r²SCAN gives the NSnTi₃ (011) surface (Cmcm, orthorhombic) a work function of 3.75 eV.

r²SCAN gives KO₃Pa (Pm3̄m, cubic) a net magnetic moment of 0.00 μB per atom.

r²SCAN predicts that BaMo₂O₆Sr (P4/mmm, tetragonal) has a density of 6.55 g/cm³, an energy above competing phases of -1 meV/atom, a cohesive energy of 5.85 eV/atom and a states at Fermi level of 0.29 per eV per atom.

r²SCAN predicts that IrZr₃ (I4̄2m, tetragonal) has a net magnetic moment of 0.06 μB per atom.

HSE06 predicts that SrGeO3 (P-1) has a calculated band gap of 5.15 eV. Measurements on SrGeO3 (cubic perovskite, Pm-3m) find a band gap of 2.7 eV.

r²SCAN predicts that the (001) surface of BaSr2Ga4 (Immm) has a work function of 2.50 eV.

rev-vdW-DF2 predicts that SbSe₂ (C2/m, monoclinic) has a net magnetic moment of 0.00 μB per atom.

r2SCAN+rVV10 predicts that the (10-14) surface of Sc2N (R-3m) has a work function of 2.82 eV.